Simulation summary

AlB2 (P6/mmm), (11-20) surface, 9.0 Å film; LDA (VWN); calculated electronic band gap 0.00 eV
TiS (P63/mmc), (11-20) surface, 11.2 Å film; mBEEF; calculated electronic band gap 0.00 eV
orthorhombic lanthanum orthoniobate (Cmc21); HSE06 hybrid DFT; calculated electronic band gap 4.52 eV [expt.: LaNbO4 (monoclinic fergusonite, C2/c): band gap = 4.35 eV (powder, UV-vis diffuse reflectance)]
(100) tetragonal cadmium(II) sulfide surface (P42/mnm), 10.6 Å thin film; GW (G0W0 from r2SCAN); calculated electronic band gap 3.14 eV [expt.: bulk CdS (wurtzite, zincblende): band gap = 2.42 eV (300 K, direct)]
BaBiS2F (P4/nmm), (100) surface, 4.2 Å film; HSE06 hybrid DFT; calculated electronic band gap 2.22 eV
Sc4FeGa3 (P4/mmm), (110) surface, 9.1 Å film; r2SCAN meta-GGA; calculated electronic band gap 0.00 eV
AuGa, (10-10) film, about 10 Å thick; HSEsol+SOC; calculated electronic band gap 0.00 eV
(100) tetragonal Ca1 O8 V2 Zr1 surface (I-4m2), 3.5 Å thin film; r2SCAN+D3(BJ)-ATM; calculated electronic band gap 3.13 eV
monoclinic B1 Ca1 Ir1 (C2/m); HSE06 hybrid DFT; calculated electronic band gap 0.00 eV
Ag4 Au1, (110) slab, around 9 Å thick, {210} surface in the parent cubic setting, substitutional In on the outermost Ag sites; HSEsol; calculated electronic band gap 0.00 eV
(010) monoclinic Bi1 Sc6 Se3 surface (P21/m), 7.7 Å thin film; HSE06 hybrid DFT; calculated electronic band gap 0.00 eV
(001) monoclinic Ag2 Ca3 F8 surface (P2/m), 9.6 Å thin film; GGA-PBEsol; calculated electronic band gap 2.56 eV
Pd2NiAu (R-3m), (11-20) surface, 6.9 Å film; HSE06 hybrid DFT; calculated electronic band gap 0.00 eV
(100) tetragonal Cu8 Pd1 surface (I4/mmm), 3.8 Å thin film; HISS; calculated electronic band gap 0.00 eV
monoclinic Ag5 Na7 O16 Sb4 (P2); MN15-L; calculated electronic band gap 1.01 eV
(110) tetragonal Ga4 La9 surface (I4/m), 8.6 Å thin film; r2SCAN meta-GGA; calculated electronic band gap 0.00 eV
(11-20) trigonal ordered Mg0.25Hg0.25Zn0.5Te surface (P3m1), 11.0 Å thin film; HSE06 hybrid DFT; calculated electronic band gap 2.14 eV
(110) tetragonal Al5 Fe4 Ir1 surface (P4/mmm), 6.1 Å thin film; HISS; calculated electronic band gap 0.00 eV
orthorhombic ordered In4GeSb2Se0.5S0.5 (Amm2); HSE06 hybrid DFT; calculated electronic band gap 0.20 eV
CeS2 (P4/nmm), (100) surface, 8.0 Å film; GGA-PBEsol; calculated electronic band gap 0.29 eV
(110) cubic In1 Pd1 Pt1 Y1 surface (F-43m), 4.7 Å thin film; PBEsol+DMFT; calculated electronic band gap 0.00 eV
wurtzite carborundum; HSEsol; calculated electronic band gap 3.07 eV [expt.: band gap = 3.33 eV (2H, indirect, exciton gap)]
(110) cubic Gd1 Hg1 surface (Pm-3m), 10.4 Å thin film; HSE06 hybrid DFT; calculated electronic band gap 0.00 eV
(110) orthorhombic disodium peroxide surface (Cmce), 6.4 Å thin film; HSE06 hybrid DFT; calculated electronic band gap 3.15 eV